Simulation summary

With r2SCAN+D3(BJ), we obtain for carbon disulphide (P42/mnm) (P = 2 GPa) a lowest optical phonon at the zone centre (negative if imaginary) of 80.09 cm⁻¹.

With DFT (r2SCAN), we obtain for LaAgN (P4/nmm) a volume of 23.5 Å³ per atom.

With DFT (PBEsol), we obtain for tetragonal potassium niobium oxide (ε_biax = -2% in the (110) plane) a volume of 12.5 Å³ per atom. In the lab, unstrained KNbO3 (P4mm) shows a volume of 12.98 Å³/atom (diffraction).

With DFT (PBEsol), we obtain for Cu2GeLuP (I4mm) a density of 8.905 g/cm³, a mean distance to the nearest neighbour of 2.462 Å, a lattice constant a of 3.838 Å, a lattice constant c of 10.27 Å and a mean distance from the Lu site to its 16 nearest neighbours of 3.084 Å.